Within WC, CaBiPO6 (space group No. 149) is found to have a theoretical lowest direct bandgap of 1.723 eV.
NaYSSe (space group No. 160) was studied in DFT-LDA, where its strong optical absorption onset E_onset at 10 μm⁻¹ equals 2.771 eV, its optical reflectivity at a wavelength of 589 nm equals 24.02 %, its refractive index n (λ = 589 nm) equals 2.922, its optical extinction coefficient at a wavelength of 589 nm equals 0.000, its refractive index n (λ = 193 nm) equals 2.046 and its optical extinction coefficient at a wavelength of 193 nm equals 2.073.
Within DFT-LDA, SrO2 (strontium peroxide) (space group No. 139) (at 9 GPa) is found to have a cell volume per atom of 12.1 Å³/atom. In experiments on SrO2 (I4/mmm) at ambient pressure, the volume is 13.76 Å³/atom (diffraction).
Within r²SCAN, Ta3Ir2PdGaAlIn (space group No. 6) (-0.75% uniaxial strain along [001]) is found to have a cell volume per atom of 16.1 Å³/atom.
Within r²SCAN, SnCl2F (space group I4/mmm) is found to have a theoretical energy band gap of 1.59 eV.
Within r2SCAN+rVV10, SrAg3Al2 (space group P6/mmm) (+1.5% uniaxial strain along [0001]) is found to have a cell volume per atom of 20.5 Å³/atom.
Within r²SCAN, CrB-type manganese monoboride (+2% biaxial strain in the (001) plane) is found to have a net magnetic moment μ of 1.11 μB/atom. In experiments on unstrained MnB (Cmcm), the saturation moment per atom is 0.77 μB (10 K, vibrating-sample magnetometry).
BeMg2SSe2 (space group Imm2) was studied in sX-LDA, where its theoretical lowest direct bandgap equals 3.267 eV.
Within r2SCAN0, K2SrBe2F8 (potassium strontium beryllium fluoride) (space group No. 166) is found to have a theoretical energy band gap of 10.78 eV.
Within HSE, Hf2CrPt intermetallic (space group No. 123) is found to have an E_f of -0.42 eV atom⁻¹.
Within r²SCAN, Mn3FeHg2Al2 intermetallic (space group No. 69) (remark: doubtful) is found to have an E_f of 0.00 eV atom⁻¹.
Within PET-OMat-S+D3(BJ) (machine-learned potential), KMnF3 (potassium manganese fluoride) (space group No. 140) (-3% uniaxial strain along [001]) (remark: not the ground state) is found to have a cell volume per atom of 14.9 Å³/atom. In experiments on unstrained KMnF3 (Pm-3m), the volume is 14.65 Å³/atom (293 K, diffraction).